Calculated properties

[r2SCAN+U] Mn3WO6 [R3]: largest atomic moment = 4.19 μB, magnetisation = 0.51 T, lead of parallel spins over the best other order = -33 meV per magnetic atom; vs lab value: ordered moment = 4.4 μB (Ni3TeO6-type, for Mn, 5 K, neutron powder diffraction)
[HSE] C₃Ca₃I₂ [Cmcm, orthorhombic]: calculated band gap = 1.9 eV
[r²SCAN] Mn2PdAl [I4/mmm] (remark: the magnetic order is undecided): largest atomic moment = 3.89 μB, magnetisation = 0.00 T, size of the spin polarisation at Fermi level = 0.00 %, lead of parallel spins over the best other order = -3 meV per magnetic atom
[r²SCAN] Fe₂RhTa [P4mm, tetragonal] (remark: the magnetic order is undecided): net moment = 1.3 μB/atom